Crystal & Symmetry & Functional & Result & experimental value \\
\hline
orthorhombic SiO2 & Fddd & BLYP & volume 14.4 Å³/atom & SiO2 (P3221): volume = 12.57 Å³/atom (diffraction) \\
orthorhombic FeS2 & - & DFT-r2SCAN & shear modulus (Hill average) 136.3 GPa; Young's modulus (Hill average) 316.2 GPa; Poisson's ratio (Hill average) 0.160; longitudinal speed of sound in a polycrystal 8.268 km/s; transverse speed of sound in a polycrystal 5.259 km/s & FeS2 (Pa-3): transverse speed of sound = 5.01 km/s (from the shear modulus and density); FeS2 (pyrite, Pa-3): shear modulus = 132.5 GPa (isotropic polycrystalline average), Young's modulus = 299.9 GPa, Poisson's ratio = 0.16 (isotropic mean value for mineral), longitudinal speed of sound = 8.1 km/s \\